First-principles data

monoclinic lithium yttrium vanadium oxide (Li4YVO6) (space group C2) / PBEsol / theoretical band-gap energy 1.88 eV
orthorhombic cadmium indium aluminum oxide (CdInAlO4) (space group Imma), ε_biax = +4.5% in the (001) plane, all other strains zero / HSE06@PBE / theoretical band-gap energy 2.38 eV
tetragonal Ru2CrAg2 intermetallic (space group I4/mmm), at 7.5 gigapascals / r²SCAN / theoretical band-gap energy 0.00 eV
rhombohedral perovskite cesium germanium iodide / GW (G₀W₀@PBE) / theoretical band-gap energy 0.80 eV; vs experiment: band gap 1.63 eV
Na2SnCl6 (space group Fm-3m) / PBEsol / theoretical band-gap energy 2.22 eV
TiSiC2 (space group P3m1) / PBE / theoretical band-gap energy 0.96 eV
M'-type lutetium tantalate / HSE06@PBE / theoretical band-gap energy 6.05 eV
orthorhombic germanium monosulfide, ε_biax = +2.4% in the (100) plane, all other strains zero / HSE06@PBE / theoretical band-gap energy 1.99 eV; vs experiment: unstrained GeS (B16, Pnma): band gap 1.77 eV